{"compound": "PbHgS2", "space_group": "C2/m", "method": "PBEsol", "volume [Å³/atom]": 23.9}
{"compound": "AsTe2", "space_group": "C2", "method": "r²SCAN+rVV10", "volume [Å³/atom]": 29.0}
{"compound": "NaLaAl4Si4", "space_group": "P-3m1", "method": "PBEsol", "volume [Å³/atom]": 21.3}
{"compound": "cesium copper cadmium sulfide Cs4Cu2Cd5S8", "space_group": "C2", "method": "r2SCAN", "volume [Å³/atom]": 28.5}
{"compound": "In2SbTe", "space_group": "R-3m", "method": "r²SCAN+rVV10", "volume [Å³/atom]": 28.5}
{"compound": "sodium holmium sulfide NaHoS2", "space_group": "R-3m", "observed": "volume = 22.39 Å³/atom (293 K, diffraction)", "method": "r²SCAN+rVV10", "volume [Å³/atom]": 21.9}
{"compound": "palladium beryllium boride PdBe4B", "space_group": "R3m", "method": "r2SCAN", "volume [Å³/atom]": 8.5}
{"compound": "NaCl-type RaO", "method": "r2SCAN", "volume [Å³/atom]": 23.5}
{"compound": "titanium niobium tungsten carbide Ti3Nb4WC8", "space_group": "I4/mmm", "method": "r2SCAN", "volume [Å³/atom]": 10.7}
{"compound": "normal spinel MgIn2O4", "method": "r2SCAN", "volume [Å³/atom]": 12.8}
{"compound": "CsIn3F6", "space_group": "Fm-3m", "method": "r²SCAN+rVV10", "volume [Å³/atom]": 18.3}
{"compound": "BaVO3", "space_group": "C2221", "method": "r²SCAN+U", "volume [Å³/atom]": 13.2}
{"compound": "sodium lead nickel oxide Na2PbNiO4", "space_group": "P2/c", "method": "r²SCAN+U", "volume [Å³/atom]": 11.9}
{"compound": "NaLaAg2(BO3)2", "space_group": "P21/c", "method": "HSE06", "volume [Å³/atom]": 13.2}
{"compound": "lead bismuth selenide PbBiSe3", "space_group": "Cm", "system": "spin-unpolarized", "method": "r²SCAN+rVV10", "volume [Å³/atom]": 28.4}
{"compound": "Be3CoSe4", "space_group": "P-43m", "method": "r2SCAN", "volume [Å³/atom]": 18.3}
{"compound": "CaRh2O4", "space_group": "Fd-3m", "observed": "CaRh2O4 (Pnma): volume = 10.48 Å³/atom (diffraction)", "method": "r2SCAN", "volume [Å³/atom]": 12.5}
{"compound": "cesium vanadium tungsten oxide CsVWO6", "space_group": "Cc", "system": "spin-unpolarized", "method": "r2SCAN", "volume [Å³/atom]": 14.7}
{"compound": "PbBi2MgTi2O9", "space_group": "P1", "method": "HSEsol", "volume [Å³/atom]": 13.1}
{"compound": "vanadium molybdenum carbide V2MoC3", "space_group": "P63/mmc", "method": "r2SCAN", "volume [Å³/atom]": 9.5}
{"compound": "cesium rubidium chloride CsRbCl", "space_group": "R3m", "method": "vdW-DF3-opt2", "volume [Å³/atom]": 55.3}
{"compound": "hafnium nitride Hf5N4", "space_group": "I4/m", "method": "r2SCAN", "volume [Å³/atom]": 12.8}
{"compound": "cesium cadmium telluride Cs6Cd6Te11", "space_group": "Pmc21", "method": "r²SCAN+rVV10", "volume [Å³/atom]": 40.1}
{"compound": "CuAl2 intermetallic", "space_group": "Cmce", "observed": "CuAl2 (I4/mcm): volume = 14.96 Å³/atom (diffraction)", "method": "r²SCAN+rVV10", "volume [Å³/atom]": 15.2}
{"compound": "SrTa2Si4O14", "space_group": "Cm", "method": "r2SCAN", "volume [Å³/atom]": 14.3}
{"compound": "FeTi6SbO16", "space_group": "P2", "method": "r²SCAN+U", "volume [Å³/atom]": 10.4}
{"compound": "indium aluminum telluride InAlTe5", "space_group": "Cmc21", "method": "r²SCAN+rVV10", "volume [Å³/atom]": 34.4}
{"compound": "lutetium tantalum nitride LuTa2N2", "space_group": "P-3m1", "method": "r2SCAN", "volume [Å³/atom]": 13.1}
{"compound": "CaLuCuZn3As4", "space_group": "P3m1", "method": "r2SCAN", "volume [Å³/atom]": 19.9}
{"compound": "Ho4In2O9", "space_group": "Cmc21", "method": "HSE06", "volume [Å³/atom]": 14.1}
{"compound": "lead molybdenum oxide PbMoO4", "space_group": "P21/c", "observed": "PbMoO4 (I41/a): volume = 14.88 Å³/atom (diffraction)", "method": "r2SCAN", "volume [Å³/atom]": 13.9}
{"compound": "beta1-Ni3Si", "method": "r2SCAN", "volume [Å³/atom]": 10.4}